Fe1 P1 Se1 (space group No. 14) by GGA-PBEsol (remark: doubtful: the gap is so narrow that the bands may be inverted) → hole effective mass mh* harmonically averaged over directions 0.934 mₑ
Cl4 Ga1 Hg1 (space group No. 2) by rev-vdW-DF2 → cell volume per atom 27.0 Å3/atom
monoclinic AlNbO4, uniaxial strain ∥ [010]: +1.6%, transverse dimensions constant by PBE0@PBE → theoretical band gap 6.22 eV
Al10 Cu2 Mo1 W3 (space group No. 123), (001) in-plane biaxial strain of +1%, no out-of-plane cell relaxation by r²SCAN (remark: doubtful: the average over energy may be far from the value at the Fermi level itself, and can even change the other way) → density of electronic states g(E) within roughly 0.4 eV on either side of the Fermi level 0.129 states/eV per atom
CoNiGa2 (space group P4/mmm), P4/mmm order with 11% unlike pairs by r²SCAN → net spin moment 0.15 Bohr magnetons per atom
S2 Se1 Sn1 Ta1 Te1 (space group No. 8) by r²SCAN (remark: doubtful: it includes the strain energy of another functional's geometry) → ΔEf -0.61 eV per atom
Br2 Li5 N1 (space group No. 71) by r²SCAN → theoretical lowest direct band-gap energy E_dir 2.980 eV
Co1 Fe1 Ni1 Pd1 (space group No. 47), pressure: 3 GPa by LAK (remark: doubtful: the run may have ended in a false, metastable or unconverged electronic or spin state) → net spin moment 0.55 Bohr magnetons per atom [lab value: Co1 Fe1 Ni1 Pd1 (alloy, Fm-3m) at ambient pressure: saturation moment per atom = 1.453 μB (50 K, isothermal magnetization)]
PbSnTe2 (space group P-1), P-1 order by WC (remark: doubtful: it includes the strain energy of another functional's geometry) → ΔEf -0.36 eV per atom
Fe10 V2 Y1 (space group No. 71) by GGA-PBE → unit-cell edge length a 4.676 Å, unit-cell parameter b 8.422 Å, cell length c 8.500 Å
Ge1 Pd1 Ti1 (space group No. 62), +1% [001] uniaxial strain by r²SCAN → unit-cell edge length a 6.389 Å, unit-cell parameter b 3.828 Å, cell length c 7.630 Å, ρ_calc 8.077 g/cm³, average nearest-neighbour interatomic distance 2.531 Å, minimum first-shell distance around Ti 2.653 Å [lab value: Ge1 Pd1 Ti1 (Pnma): a = 6.371, b = 3.857, c = 7.537 Å (X-ray diffraction, on the paper's own axes)]
Ga3 Hg1 Ir4 (space group No. 123) by DFT-LDA (remark: doubtful: it includes the strain energy of another functional's geometry) → ΔEf -0.16 eV per atom
N1 Sn1 Zr3 (space group No. 63) by HSE → cell volume per atom 18.1 Å3/atom
Ge2 Ru5 Si3 (space group No. 10), at the lattice parameters of Co5Ge2Si3 by WC → density of electronic states g(E) within roughly 0.2 eV on either side of the Fermi level 0.219 states/eV per atom
In1 Sb1 Te3 (space group No. 8) by vdW-DF-C09 → density of electronic states g(E) within roughly 0.4 eV on either side of the Fermi level 0.199 states/eV per atom
Au7 Ni2 (space group No. 162) by r²SCAN → cell volume per atom 16.1 Å3/atom
C10H8N2S2 (space group No. 14), pressure: 1 GPa by rVV10 → conduction-band effective mass 1.38 mₑ
Fe5 Hf1 (space group No. 216) by PET-OMat-S (machine-learned potential) (remark: without LO-TO splitting) → maximum zone-center phonon frequency (no LO-TO splitting) 389 cm-1
Cr1 Mo2 N4 Ru1 (space group No. 156), ordered P3m1 structure with 4% unlike-atom pairs by rMS-RPBEl → theoretical band gap 0.00 eV
CH4N2Se (space group No. 18), pressure: 2 GPa by DFT-LDA (remark: doubtful) → hole effective mass mh* harmonically averaged over directions 0.973 mₑ
Au1 Ca2 La1 Se4 (space group No. 65) by HSE → ρ_calc 5.727 g/cm³, average nearest-neighbour interatomic distance 2.904 Å, unit-cell edge length a 8.051 Å, unit-cell parameter b 12.39 Å, cell length c 4.255 Å, mean bond length between the Au site and its 6 nearest neighbours 2.974 Å
Ge4 Si3 (space group No. 12) by r²SCAN (remark: doubtful) → conduction-band effective mass 0.27 mₑ
TaW5Ti (space group Fmm2) by EAM (force field) → Hill shear modulus 114.5 GPa, VRH-averaged elastic modulus E 297.1 GPa, Voigt-Reuss-Hill Poisson ratio ν_VRH 0.298, vL (polycrystal) 4.885 km s⁻¹, transverse elastic wave velocity in the polycrystal 2.622 km s⁻¹, Debye temperature (elastic) 343.4 K
La2 Ni1 Pd1 Pt8 (space group No. 191), biaxially strained by -2% in the (10-10) plane by HSE → theoretical band gap 0.00 eV
Hf1 Pd1 S6 Zr1 (space group No. 1), biaxially strained by -2% in the (010) plane by rev-vdW-DF2 (remark: doubtful) → hole effective mass mh* harmonically averaged over directions 1.039 mₑ
SiGe3 (space group P3m1) by GFN1-xTB (tight binding) → cell volume per atom 23.6 Å3/atom
Bi3 La4 Te1 (space group No. 13) by PET-OMAD-S (machine-learned potential) (remark: doubtful: it relaxed to a cell whose proportions differ from the given one's by over 8%) → ΔEf -1.02 eV per atom
1T-TiS2 (space group No. 164) by vdW-DF2 → C33 35.95 GPa, C44 7.75 GPa, Voigt-Reuss-Hill Poisson ratio ν_VRH 0.247
Cr2 N1 (space group No. 141) by PET-OMat-S (machine-learned potential) → energy difference ΔE with respect to the P-31m phase 106.4 meV per atom
Co1 Ir1 Zr1 (space group No. 74), biaxially strained by -1% in the (010) plane by GGA-PBEsol → density of electronic states g(E) within roughly 0.2 eV on either side of the Fermi level 1.114 states/eV per atom, total energy per atom referenced to zero strain 4.404 meV per atom, average of the two in-plane principal stresses (tension taken as positive) -4.745 GPa
Cr1 Ge1 Mn1 V1 (space group No. 216) by r²SCAN-L (remark: doubtful: it includes the strain energy of another functional's geometry) → ΔEf -0.18 eV per atom
NaCl (space group R3m), -1.5% biaxial strain in the (11-20) plane by HSE → theoretical lowest direct band-gap energy E_dir 6.197 eV [lab value: unstrained NaCl (rock-salt, Fm-3m): band gap = 8.5 eV (approximate)]